First-principles data

crystal; space group; system; method; remark; result; experiment
SrCdO2; R-3m, rhombohedral; -; DFT (PBEsol); -; "C33 169.4 GPa; C44 41.90 GPa; Voigt-Reuss-Hill Poisson ratio ν_VRH 0.341; longitudinal sound velocity vl (polycrystalline) 5.051 km/s; transverse acoustic velocity vT in polycrystalline form 2.478 km/s; ΘD (elastic) 339.1 K"; -
LaPtZn; P6_3/mmc, hexagonal; -; HSE06 hybrid DFT; -; calculated Eg 0.0 eV; -
PbHgSeTe; Cm, monoclinic; -; DFT (PBEsol); -; ⟨dNN⟩ (Pb site, 4-fold coordination) 3.088 Å; -
Sc4FeRu3; Im-3m, cubic; -; DFT (PBEsol); -; "mean density of states in a window of roughly ±0.4 eV centred on EF 1.006 states/eV per atom; spin polarization around the Fermi energy -39.59 %; G_Hill 52.10 GPa; VRH Young's modulus 138.9 GPa; ω_max(Γ) of the simulation cell 271.5 cm-1; max. atomic spin moment ms 1.712 Bohr magnetons"; -
La3Fe2RuCo6; C2/m, monoclinic; -; HSE12; -; net magnetization 1.3 μ_B/atom; -
La4Zn; I4/mmm; -; r2SCAN+SOC; -; mean density of states in a window of roughly ±0.4 eV centred on EF 1.308 states/eV per atom; -
Nb2MoS5Se; Cm; -; DFT-LDA; -; calculated Eg 0.0 eV; -
Pb2Ge3; R-3m, rhombohedral; -; DFT-LDA; -; calculated Eg 0.0 eV; -
OsRuFe2P8; C2/m, monoclinic; +1% strain applied along the [001] axis; SevenNet-0+D3(BJ) (machine-learned potential); -; lowest zone-centre optic mode frequency (negative when imaginary) -155.2 cm-1; -
Sc2InGaO6; P-3m1, trigonal; -; HSE06 hybrid DFT; -; calculated lowest direct bandgap 3.754 eV; -
Zr2AuAg; Pmm2, orthorhombic; lattice fixed to that of Zr2AuZn; vdW-DF-cx; -; "mean density of states in a window of roughly ±0.2 eV centred on EF 1.076 states/eV per atom; Fermi-surface average of vF 3.175 10⁵ m/s"; -
Mg2RuSn; P63/mmc; -; MACE-MPA-0 (machine-learned potential); -; enthalpy of formation -0.2 eV atom⁻¹; -
ScAgTe2; R3m, rhombohedral; -; BEEF-vdW; -; energy relative to the P-3m1 phase -6.51 meV per atom; -
YTiRuAg; P4mm, tetragonal; -; r2SCAN+SOC; -; "mean density of states in a window of roughly ±0.2 eV centred on EF 0.852 states/eV per atom; Fermi-surface average of vF 2.998 10⁵ m/s"; -
H3S2; P1, triclinic; under 1.5 GPa pressure; HSE06+D3; -; calculated Eg 4.8 eV; -
A15 Mo3Sn; Pm-3n, cubic; -; r2SCAN meta-GGA; -; "unit cell dimension a 5.094 Å; density 10.22 g cm⁻³; mean distance to the closest neighbouring atom 2.622 Å; distance from tin to the closest atom in its first coordination shell 2.847 Å; longest Sn–X distance (X = first-shell neighbor) 2.847 Å"; a = 5.09 Å (A15)
lead(II) titanate; C2/m, monoclinic; -; DFT (PBEsol); -; lowest zone-centre optic mode frequency (negative when imaginary) 52.98 cm-1; -
Rb3BiSe4; I-43m, cubic; -; DFT (PBEsol); without LO-TO splitting; highest Γ-point phonon frequency 193 cm-1; -
In; Cmcm; -; BEEF-vdW; -; V/N 29 Å3/atom; In (I4/mmm): volume 25.49 Å³/atom (diffraction)
Ga4C3; R-3m; +1.6% biaxial strain in the (0001) plane; HSE06 hybrid DFT; -; "calculated lowest direct bandgap 1.946 eV; E_strained − E_unstrained 7.974 meV per atom; mean in-plane normal stress in the tension-positive convention 6.274 GPa"; -
InAl2GaAs2Sb2; Pm, monoclinic; +1.5% (010) biaxial strain, out-of-plane dimension fixed; DFT (PBEsol); without LO-TO splitting; highest Γ-point phonon frequency 335 cm-1; -
MgZn3S2Te2; C2, monoclinic; -1.6% strain applied along the [100] axis; HSE06 hybrid DFT; -; "calculated lowest direct bandgap 2.592 eV; E_strained − E_unstrained 1.100 meV per atom; axial stress under uniaxial loading (tensile positive) -0.871 GPa"; -
MgAu2SnTe4; I-4; -; PET-MAD-S 1.6 (machine-learned potential); without LO-TO splitting; highest Γ-point phonon frequency 250 cm-1; -
Sr4As2N; I4/mmm, tetragonal; -; r2SCAN meta-GGA; -; enthalpy of formation -1.1 eV atom⁻¹; -